Simulation summary

DFT-PBE run on CSi7 (P-4m2) (remark: doubtful: the k-mesh, or the interpolation on it, may be too coarse) finished: longitudinal speed of sound in a polycrystal = 8.437 km/s, transverse speed of sound in a polycrystal = 4.748 km/s, elastic Debye temperature = 604.5 K
DFT (LDA) run on Sb2Ge3O9, atomically thin sheet, +0.5% uniaxial strain in its plane, at right angles to a shortest lattice vector finished: electron affinity = 2.5 eV
DFT-PBEsol run on ordered TlSn0.5Ge0.5Cl3 (P4/mmm), at 8 GPa finished: lattice constant a = 4.981 Å, lattice constant c = 9.924 Å, density = 5.482 g/cm³, mean distance to the nearest neighbour = 2.651 Å, mean distance from the Tl site to its 12 nearest neighbours = 3.519 Å
HSE06@PBE run on cubic BaZrO3 (Pm-3m) finished: calculated band gap = 5.0 eV [experiment: band gap 5.0 eV (perovskite, powder, optical spectroscopy)]
PBEsol+D3(BJ) run on AlGaInP3 (Cm), at 1 GPa finished: volume = 21 Å³/atom
PET-OMat-S (machine-learned potential) run on MoZrK2O6 (P4/mmm), at 6 GPa finished: volume = 13 Å³/atom
SevenNet-l3i5 (machine-learned potential) run on TaSiC2 (P3m1) finished: formation energy = -0.1 eV/atom
PET-OMat-S (machine-learned potential) run on PdCo (C2/m), +1% biaxial strain in the (100) plane finished: volume = 13 Å³/atom
DFT-PBEsol run on V2ZrMoSi4 (Pmm2), on the lattice of HfZrV2Si4 finished: density of states within about 0.2 eV of the Fermi level = 0.765 states/eV per atom
DFT-PBEsol run on Al2ScYN4 (Fmmm) finished: volume = 11 Å³/atom
WC run on tetragonal zinc phosphide finished: calculated band gap = 0.2 eV [experiment: band gap 1.5 eV]
DFT-PBEsol run on zirconium disulfide (P-3m1), -1.5% biaxial strain in the (0001) plane finished: mean electronic relative permittivity = 11.29 [experiment: unstrained ZrS2 (CdI2 type, P-3m1): electronic permittivity 9.23 (in the basal plane, 298 K, infrared reflectance)]
DFT-r2SCAN run on SiGe5N8 (Cc), -1.6% biaxial strain in the (001) plane (remark: doubtful) finished: hole mass (harmonic mean over directions) = 1.660 m_e
DFT-PBEsol run on ordered In0.5Al0.5Sb (R3m), -2% uniaxial strain along [0001] (remark: doubtful: the gap is so narrow that the bands may be inverted) finished: electron effective mass = 0.02 m_e
DFT-PBE run on WSi3C4 (P3m1), +1.5% biaxial strain in the (0001) plane finished: density of states within about 0.4 eV of the Fermi level = 0.194 states/eV per atom, energy relative to the unstrained cell = 7.576 meV/atom, mean in-plane stress, positive in tension = 7.108 GPa
revTPSS run on magnesium titanate (C2/m) finished: hole mass (harmonic mean over directions) = 2.570 m_e